[HSE06@PBE] MoTe₄Br, ultrathin sheet: calculated widest band gap in the vicinity of the Fermi level = 1.490 eV, calculated E_gap (HOMO-LUMO) = 1.490 eV
[GGA-PBEsol] orthorhombic WO₃ in Cmcm, Nb_W center, with 12.5% niobium: lattice parameter a = 5.459 Å, length of lattice vector b = 5.468 Å, c = 7.549 Å, mean dopant-site bond length (CN = 6) = 1.973 Å, relative change in volume per atom = 0.821 %
[GGA-PBE] Al2AsP in P-4m2, neutral As vacancy, 32-atom cell: total spin magnetic moment of the cell = 0.926 μ_B, max. atomic spin moment m_s = 0.040 μ_B
[GGA-PBE] GaAlPSb in P3m1, (11-20) surface, 8.3 Å film: CBM depth below vacuum = 3.9 eV
[PBE+D3(BJ)] trigonal SnHf₂S₆ in P3̄m1, Sn_S⁰ center (site 3 of 3), supercell of 36 atoms (remark: doubtful: the moment doesn't fit the electron count, so bands are partly filled on this k-mesh): calculated widest band gap in the vicinity of the Fermi level = 0.681 eV, calculated E_gap (HOMO-LUMO) = 0.000 eV
[MACE-MPA-0 (machine-learned potential)] monoclinic Li₄H₈O₄IBr₂Cl in Pm: E_form = -1.4 eV/atom
[PBE0@PBE] trigonal YLaO₃ in P3m1, (112̄0) slab, 3.8 Å thick layer: calculated bandgap energy = 5.1 eV
[r²SCAN] orthorhombic ordered Ge₀.₈₇₅Si₀.₁₂₅ in Pmn2₁, V_Ge⁰ center (site 2 of 7), supercell of 32 atoms (remark: doubtful): total spin magnetic moment of the cell = 0.242 μ_B, max. atomic spin moment m_s = 0.023 μ_B
[r²SCAN] NiCu in P-6m2, (11-20) surface, 8.6 Å film (remark: doubtful): electron work function = 4.5 eV
[GGA-PBE] orthorhombic AlIn₂N₃ in Cmc2₁, (100) slab, 15.4 Å thick layer: surface energy σ = 1.4 J m-2
[GGA-PBE] beta-Ge3N4 in P63/m, neutral N vacancy (site 1 of 2), 28-atom cell (remark: doubtful): total spin magnetic moment of the cell = 0.406 μ_B, max. atomic spin moment m_s = 0.050 μ_B
[RPBE+D3] orthorhombic CaPbO₂ in Pmma, (100) slab, 4.9 Å thick layer: IP = 3.5 eV
[r²SCAN] rhombohedral Al₂CS in R3m: E_form = -0.6 eV/atom
[GGA-PBE] BiSb in R3m, (11-20) surface, 11.2 Å film: calculated bandgap energy = 0.2 eV
[GGA-PBE] orthorhombic FeB in Cmcm: mean density of states in a window of roughly ±0.2 eV centred on E_F = 0.775 states/eV per atom, mean magnitude of the group velocity on the Fermi surface = 2.822 10⁵ m/s, degree of spin polarisation around E_F = -44.19 %, max. atomic spin moment m_s = 1.443 μ_B [observed: FeB (Pnma): ordered moment 1.1 μB (for Fe, 4 K, magnetisation)]
[PBE0] orthorhombic ZrO₂ in Pca2₁: calculated widest band gap in the vicinity of the Fermi level = 6.282 eV, calculated E_gap (HOMO-LUMO) = 6.282 eV [observed: ZrO2 (phase not stated): band gap 5.8 eV (gate oxide)]
[PBE+D3] rhombohedral Bi₂Te₂S in R3m, ultrathin sheet, 1-layer (remark: doubtful): IP = 5.3 eV
[LDA] KNO₃-IV: calculated bandgap energy = 2.8 eV
[PET-OMat-S (machine-learned potential)] trigonal ordered Sn₀.₂₅Si₀.₂₅Ge₀.₅ in P31m: enthalpy of mixing ΔH_mix from the P3m1 end members SnGe₃ and SnSi₃ = 3.572 meV atom⁻¹
[optB86b-vdW] trigonal Sn₂GeSeTe₂ in P3m1, (112̄0) slab, 4.3 Å thick layer: CBM depth below vacuum = 4.0 eV
[GGA-PBE] orthorhombic AlIn₆As₄Sb₃ in Imm2 (remark: doubtful: it includes the strain energy of another functional's geometry): E_form = -0.2 eV/atom
[GGA-PBE] trigonal TaHf₂S₅Se in P3m1, Ta_Hf⁰ center (site 2 of 2), supercell of 36 atoms: mean density of states in a window of roughly ±0.4 eV centred on E_F = 0.303 states/eV per atom
[GGA-PBEsol] rhombohedral Al₅P₃N₂ in R3m, (112̄0) slab, 5.4 Å thick layer: IP = 5.2 eV
[WC] Pd5NiTe6 in P-3m1: mean density of states in a window of roughly ±0.4 eV centred on E_F = 0.580 states/eV per atom
[WC] PbS, V_Pb⁰ center in a sheet, supercell of 36 atoms: electron work function = 4.6 eV
[vdW-DF-cx] CuAu-type PtNi, (110) slab, 9.5 Å thick layer: surface energy σ = 2.8 J m-2
[MACE-MPA-0 (machine-learned potential)] monoclinic Al₂NbScSb₂ in Pm: volume = 20 Å³ per atom
[GGA-PBEsol] monoclinic YCdO₂Br in P2₁/m: electron effective mass = 0.40 mₑ
[SevenNet-0 (machine-learned potential)] ZrP2 in Pnma: volume = 17 Å³ per atom [observed: volume 16.69 Å³/atom (diffraction)]
[r²SCAN] tetragonal ScYN₂ in P4/mmm (remark: doubtful): electron effective mass = 0.23 mₑ
[r2SCAN+rVV10] t-Te, Teᵢ⁰ center, vs. pure elements, 27 atoms/cell (remark: doubtful: it includes the strain energy of another functional's geometry): energy of formation = 2.9 eV
[rVV10] hexagonal BN in P6̄m2, ultrathin sheet, 4-layer-thick film: cleaving energy = 0.5 J m-2